Simulation summary

Crystal & Space group & Case & observed & Theory & Remark & Result \\
\hline
Rb2Pt & Fm-3m & constrained to the K2Pt lattice & - & PBE0 & - & calculated min. direct gap 2.985 eV \\
CuInSiS4 & I-4 & - & - & r2SCAN+D4 & - & softest optical mode frequency at q = 0 (negative if unstable) 85.39 cm^-1; ⟨ε_∞⟩ 6.239; zero-frequency electronic refractive index (directional average) 2.498 \\
Sr3InO & Pm-3m & (001)-plane biaxial strain: -1% & - & HSE03 & - & electronic density of states near the Fermi level (within about 0.2 eV) 0.735 states/eV per atom; strain energy 0.777 meV atom⁻¹; mean in-plane stress σ_∥ (positive = tensile) -0.424 GPa \\
Nb2VC3 & P-3m1 & - & - & hybrid DFT (HSE06) & - & enthalpy of formation -0.61 eV atom⁻¹ \\
SrSn2Te3 & P-3m1 & - & - & hybrid DFT (HSE06) & - & elastic Debye temperature θ_D 213.1 K \\
A15 W & - & - & band gap = 0 eV (β, a metal, no gap) & DFT (r2SCAN) & - & calculated band gap 0.00 eV \\
TiO2-II & - & - & TiO2 (anatase, I41/amd): smallest direct gap = 3.5 eV & hybrid DFT (HSE06) & - & calculated min. direct gap 4.297 eV \\
Zn6S2Se3Te & P3m1 & - & - & hybrid DFT (HSE06) & - & calculated band gap 1.32 eV \\
NiTaO4 & I-4m2 & - & - & DFT (r2SCAN) & doubtful: a missing or small moment may come from starting with too little spin, or none & V/N 11.4 Å^3/atom \\
Al2Ge & P-3m1 & - & - & r2SCAN+D3(BJ) & - & electronic density of states near the Fermi level (within about 0.2 eV) 0.322 states/eV per atom; ⟨v_F⟩ 11.10 10⁵ m/s \\
WZr4TiN6 & P4mm & constrained to the HfZr4TiN6 lattice & - & hybrid DFT (HSE06) & - & electronic density of states near the Fermi level (within about 0.4 eV) 0.364 states/eV per atom \\
CaF2-type NiSi2 & - & (001)-plane biaxial strain: +2% & unstrained NiSi2 (Fm-3m): volume = 13.17 Å³/atom (diffraction) & DFT-PBEsol & - & V/N 13.2 Å^3/atom \\
MnAlGe & I4mm & constrained to the MnAlSi lattice & - & DFT (LDA) & - & softest optical mode frequency at q = 0 (negative if unstable) 265.8 cm^-1 \\
MgLaPtAu & R3m & - & - & PET-MAD-S 1.6 (machine-learned potential) & - & softest optical mode frequency at q = 0 (negative if unstable) 75.00 cm^-1 \\
Ta3Pt4Cu & Pmmm & constrained to the Ta3Ru4Cu lattice & - & DFT (LDA) & - & electronic density of states near the Fermi level (within about 0.2 eV) 0.702 states/eV per atom \\
GaAlTe2 & P-6m2 & - & - & DD-RSH-CAM & - & calculated band gap 1.48 eV \\
Ba2ZnCd3Al2Si2 & C2 & - & - & PET-OMAD-S (machine-learned potential) & - & bulk elastic modulus 54 GPa \\
W2Ru2GeSi7 & P4mm & - & - & MACE-MPA-0 (machine-learned potential) & without LO-TO splitting & highest phonon wavenumber at q = 0 (without LO–TO splitting) 374 cm^-1 \\
ordered Zn0.75Hg0.25Sn2 & Pm-3m & - & - & MACE-MPA-0 (machine-learned potential) & without LO-TO splitting & highest phonon wavenumber at q = 0 (without LO–TO splitting) 124 cm^-1 \\
Sn3Ge3Pb2 & R3m & - & - & DFT (LDA) & - & electronic density of states near the Fermi level (within about 0.2 eV) 0.144 states/eV per atom \\
Rb2PbCd2Te4 & C2/m & constrained to the Rb2PbCd2Se4 lattice & - & hybrid DFT (HSE06) & without LO-TO splitting & highest phonon wavenumber at q = 0 (without LO–TO splitting) 179 cm^-1 \\
Ti2TaW2N5 & P3m1 & - & - & DFT (r2SCAN) & - & a-axis lattice constant 2.893 Å; lattice parameter c 13.97 Å; crystal density 11.72 g/cm³; average nearest-neighbor distance ⟨d_NN⟩ 2.147 Å \\
Li2HgSiS2Se2 & Fmm2 & - & - & DFT-PBEsol & - & Voigt–Reuss–Hill shear modulus 16.12 GPa; E_VRH 42.67 GPa; Poisson's ratio (Voigt–Reuss–Hill average) 0.324; longitudinal sound speed in the polycrystalline material 3.739 km s⁻¹; polycrystalline transverse sound velocity 1.910 km s⁻¹ \\
NaCd2GaSe3S & Cm & - & - & hybrid DFT (HSE06) & - & calculated min. direct gap 2.192 eV \\
MgTlSbCl6 & P312 & - & - & rVV10+SOC & doubtful: it relaxed to a cell whose proportions differ from the given one's by over 8%; without LO-TO splitting & highest phonon wavenumber at q = 0 (without LO–TO splitting) 267 cm^-1 \\
SnPbGe2 & P-4m2 & - & - & DFT-PBEsol & - & crystal density 6.509 g/cm³; average nearest-neighbor distance ⟨d_NN⟩ 2.679 Å; a-axis lattice constant 4.396 Å; lattice parameter c 6.220 Å; mean distance between the lead site and the 4 closest atoms 2.720 Å \\
BaPdCdGa & R3m & uniaxial [0001] strain of -2% & - & DFT-PBEsol & without LO-TO splitting & highest phonon wavenumber at q = 0 (without LO–TO splitting) 170 cm^-1 \\
Cu2InAlSe2S2 & P1 & - & - & PET-MAD-S 1.6 (machine-learned potential) & - & enthalpy of formation -0.74 eV atom⁻¹ \\
KSe8 & I-4m2 & - & - & hybrid DFT (HSE06) & - & calculated band gap 0.00 eV \\
HfO2 & Pmn21 & - & HfO2 (P21/c): volume = 11.53 Å³/atom (diffraction) & DFT (r2SCAN) & - & V/N 11.1 Å^3/atom \\
Cd2HfO4 & C2/m & - & - & HISS+SOC & - & calculated band gap 4.11 eV \\
TiIr & Cmmm & -1.5% biaxial strain in the (001) plane & unstrained TiIr (P4/mmm): volume = 14.74 Å³/atom (diffraction) & DFT-PBEsol & - & V/N 14.3 Å^3/atom \\